{"formula": "lutetium pyrosilicate", "sg": "No. 12", "case": "at 3 GPa", "xc": "PBEsol", "hole conductivity effective mass (directional harmonic mean) [m_0]": 2.628}
{"formula": "C6Al2Cl10N2S4", "sg": "No. 2", "xc": "BEEF-vdW", "hole conductivity effective mass (directional harmonic mean) [m_0]": 2.932}
{"formula": "Be2BO3H", "sg": "No. 167", "case": "+3% biaxial strain in the (0001) plane", "xc": "mTASK", "hole conductivity effective mass (directional harmonic mean) [m_0]": 1.742}
{"formula": "CaNbVO6", "sg": "Cm", "case": "+3% shear strain between [010] and [100]", "xc": "PBEsol", "remark": "doubtful", "hole conductivity effective mass (directional harmonic mean) [m_0]": 3.423}
{"formula": "cubic PbHfO3", "sg": "Pm-3m", "xc": "r2SCAN+rVV10", "remark": "doubtful", "hole conductivity effective mass (directional harmonic mean) [m_0]": 0.498}
{"formula": "Rb2TiWN4", "sg": "No. 82", "case": "+1% biaxial strain in the (001) plane", "xc": "r2SCAN", "hole conductivity effective mass (directional harmonic mean) [m_0]": 0.711, "energy relative to the unstrained structure [meV per atom]": 1.108, "average in-plane stress (tensile positive) [GPa]": 0.951}
{"formula": "MgCdZn2O4", "sg": "No. 65", "xc": "r2SCAN", "remark": "doubtful", "hole conductivity effective mass (directional harmonic mean) [m_0]": 0.832}
{"formula": "Ga2TeSe2", "sg": "No. 1", "case": "+2.4% biaxial strain in the (001) plane", "xc": "r2SCAN", "hole conductivity effective mass (directional harmonic mean) [m_0]": 0.394, "energy relative to the unstrained structure [meV per atom]": 6.324, "average in-plane stress (tensile positive) [GPa]": 1.532}
{"formula": "Nb2MoO8", "sg": "Cmm2", "case": "at 2.5 GPa", "xc": "r2SCAN", "hole conductivity effective mass (directional harmonic mean) [m_0]": 2.242}
{"formula": "BaAg2O2", "sg": "No. 141", "xc": "r2SCAN", "hole conductivity effective mass (directional harmonic mean) [m_0]": 0.663}
{"formula": "K3GaH2F4", "sg": "C2/m", "xc": "PBEsol", "hole conductivity effective mass (directional harmonic mean) [m_0]": 2.474}
{"formula": "RbHg2ScTe4", "sg": "I222", "case": "+0.75% shear strain between [010] and [100]", "xc": "PBEsol", "hole conductivity effective mass (directional harmonic mean) [m_0]": 1.158, "energy relative to the unstrained structure [meV per atom]": 0.080, "shear stress [GPa]": 0.092}
{"formula": "carbon dioxide", "sg": "No. 62", "xc": "PBEsol+D3(BJ)", "hole conductivity effective mass (directional harmonic mean) [m_0]": 3.772}
{"formula": "Cs3KAg2Sb2", "sg": "No. 6", "xc": "PBEsol", "hole conductivity effective mass (directional harmonic mean) [m_0]": 1.658, "VRH shear modulus G [GPa]": 6.59, "Young's modulus (Voigt–Reuss–Hill average) [GPa]": 17.42, "νH": 0.321, "longitudinal acoustic velocity (polycrystalline average) [km/s]": 2.274}
{"formula": "strontium hexafluorozirconate", "sg": "No. 148", "xc": "r2SCAN", "remark": "doubtful", "hole conductivity effective mass (directional harmonic mean) [m_0]": 6.323}
{"formula": "CuMnO2", "sg": "P-1", "case": "-2% biaxial strain in the (001) plane", "xc": "PBEsol", "hole conductivity effective mass (directional harmonic mean) [m_0]": 1.997, "maximum local spin moment [μ_B]": 3.431, "energy relative to the unstrained structure [meV per atom]": 5.603, "average in-plane stress (tensile positive) [GPa]": -3.800, "measured": "unstrained CuMnO2 (triclinic, magnetically ordered, P-1): ordered moment = 3.05 μB (powder, for Mn, earlier neutron diffraction)"}
{"formula": "Sr4Ca2SnGeSe8", "sg": "No. 12", "case": "+2.4% shear strain between [001] and [010]", "xc": "PBEsol", "remark": "doubtful", "hole conductivity effective mass (directional harmonic mean) [m_0]": 0.757}
{"formula": "PdO2F2", "sg": "No. 2", "case": "+2.4% biaxial strain in the (100) plane, other dimensions held", "xc": "r2SCAN+D3(BJ)", "remark": "doubtful", "hole conductivity effective mass (directional harmonic mean) [m_0]": 3.410}
{"formula": "C10H6B2F4N4", "sg": "No. 12", "xc": "LDA", "remark": "doubtful", "hole conductivity effective mass (directional harmonic mean) [m_0]": 2.142}
{"formula": "C6H8Br4Hg2N2", "sg": "No. 2", "case": "on the lattice of C6H8Cl4Hg2N2", "xc": "r2SCAN+D3(BJ)", "hole conductivity effective mass (directional harmonic mean) [m_0]": 1.233, "VRH shear modulus G [GPa]": 6.83, "Young's modulus (Voigt–Reuss–Hill average) [GPa]": 18.64, "νH": 0.364}
{"formula": "Li5HF4", "sg": "No. 166", "case": "+3% biaxial strain in the (0001) plane", "xc": "mBJ", "hole conductivity effective mass (directional harmonic mean) [m_0]": 3.089}
{"formula": "SrPbCl6", "sg": "No. 148", "xc": "optPBE-vdW", "remark": "doubtful", "hole conductivity effective mass (directional harmonic mean) [m_0]": 4.130}
{"formula": "NaTl2TaSe4", "sg": "No. 121", "xc": "PBEsol", "remark": "doubtful", "hole conductivity effective mass (directional harmonic mean) [m_0]": 0.461}
{"formula": "Al2SiO5", "sg": "Pnnm", "case": "+5.4% shear strain between [100] and [001]", "xc": "optPBE-vdW", "hole conductivity effective mass (directional harmonic mean) [m_0]": 3.381}
{"formula": "InAl5P2As4", "sg": "No. 156", "case": "at 1.5 GPa", "xc": "r2SCAN", "hole conductivity effective mass (directional harmonic mean) [m_0]": 0.316}
{"formula": "PbCd2ZnSe4", "sg": "No. 1", "xc": "PBEsol", "hole conductivity effective mass (directional harmonic mean) [m_0]": 0.640}
{"formula": "Mg2Pb3S4Se", "sg": "Imm2", "xc": "r2SCAN", "hole conductivity effective mass (directional harmonic mean) [m_0]": 1.692}
{"formula": "cubic BTO", "case": "-2.4% biaxial strain in the (001) plane", "xc": "PBEsol", "remark": "doubtful", "hole conductivity effective mass (directional harmonic mean) [m_0]": 1.136}
{"formula": "B3 beryllium selenide", "case": "-3% biaxial strain in the (111) plane, other dimensions held", "xc": "GLLB-SC", "hole conductivity effective mass (directional harmonic mean) [m_0]": 0.375}
{"formula": "Mg2Al2Te5", "sg": "No. 164", "xc": "r2SCAN+D3(BJ)", "hole conductivity effective mass (directional harmonic mean) [m_0]": 0.931}
{"formula": "Cd4SnSiO8", "sg": "P2/m", "case": "at 6 GPa", "xc": "optB88-vdW", "remark": "doubtful", "hole conductivity effective mass (directional harmonic mean) [m_0]": 4.808}
{"formula": "MgSnS2", "sg": "No. 129", "case": "on the lattice of MgSnSe2", "xc": "PBEsol", "hole conductivity effective mass (directional harmonic mean) [m_0]": 0.167, "median of the optical transition energies [eV]": 2.963}